PBE predicts that HfNbAlC (P$\bar{3}$m1) has a bulk elastic modulus of 152 GPa.
PBE predicts that a slab model of the (11$\bar{2}$0) surface of AlBN$_2$ (around 7 angstroms thick, outermost nitrogen swapped out for antimony) has an E$_{vac}$ − E$_{VBM}$ of 4.93 eV.
PBE predicts that the (10$\bar{1}$0) facet of wurtzite GaP (13.4 Å thick film) has a surface energy per unit area of 0.64 J/m2. In experiments on GaP (zinc-blende, F-43m), the surface energy is 1.9 J/m² ((110) face).
PBE predicts that an oxygen-for-nitrogen substitution (next to 6 Ti) in Zr$_2$Ti$_3$N$_5$ (R$\bar{3}$m) (20% O doping) has a DOS within ~0.4 eV of E$_F$ of 0.447 states/eV per atom.
PBEsol gives a slab model of the (11$\bar{2}$0) surface of HfZr (with a thickness of about 10 Å) (remark: doubtful) a DOS within ~0.2 eV of E$_F$ of 0.914 states/eV per atom.
LDA predicts that NaH$_3$SO$_5$ (Cc) has a V/N of 9.9 Å^3/atom. Experiment gives it a volume of 10.83 Å³/atom (diffraction).
TPSS predicts that HfZrGa (Ima2) has a DOS within ~0.4 eV of E$_F$ of 0.971 states/eV per atom.
PBE gives a slab model of the (11$\bar{2}$0) surface of CrNbC$_2$ (slab thickness of about 7 Å, indexed in the ordered cell, Cr atoms nearest the surface replaced with Al) (remark: doubtful) a DOS within ~0.2 eV of E$_F$ of 0.495 states/eV per atom.
MACE-MPA-0 (machine-learned potential) predicts that neutral antisite gallium on the antimony sublattice in zincblende GaSb (32-atom supercell, Sb-rich conditions) has a formation enthalpy of 1.08 eV.
PBEsol gives NaCl-type MgSe a lattice parameter a of 5.448 angstrom. In the lab, it shows a = 5.45 Å (rock-salt, 298 K).
PBE gives the (100) facet of LaPd$_2$Sb$_2$ (P4/nmm) (9.4 Å thick film) a surface energy per unit area of 0.72 J/m2.
r2SCAN predicts that PtNiAl$_3$ (P3m1) has a DOS within ~0.4 eV of E$_F$ of 0.219 states/eV per atom.